{"compound": "Lu5Si3", "space_group": "P63/mcm", "method": "r²SCAN", "volume [Å³/atom]": 22, "experiment": "volume 22.35 Å³/atom (diffraction)"}
{"compound": "ClSTl3", "space_group": "C2/m", "method": "r2SCAN+rVV10", "electron mass within layers [m_e]": 0.36, "electron density of states mass [m_e]": 0.78, "effective density of conduction states at 300 K [per cm³]": 1.7e+19, "distance to the next conduction band [eV]": 0.57, "hole mass [m_e]": 0.60, "hole mass within layers [m_e]": 0.53}
{"compound": "NbO6SnTa", "space_group": "P-31c", "method": "r²SCAN", "distance to the next valence band [eV]": 1.12}
{"compound": "In2La6RhRu", "space_group": "R-3", "method": "r²SCAN", "colour CIELAB (L*)": 81, "colour CIELAB (a*)": -2, "colour CIELAB (b*)": 10, "colour CIELAB (C*)": 10}